Simulation summary

At the PET-OMat-S (machine-learned potential) level, Be [No. 63] shows an atomic volume of 8 Å³/atom. In experiments on Be (P63/mmc), the volume is 8.11 Å³/atom (diffraction).

At the PW91 level, CsO3Cl [No. 31] (remark: doubtful: it includes the strain energy of another functional's geometry) shows a heat of formation of -0.7 eV/atom. Experiment gives CsO3Cl (R3m) a formation enthalpy of -411.7 kJ/mol (298.15 K, National Bureau of Standards evaluation of thermochemical measurements).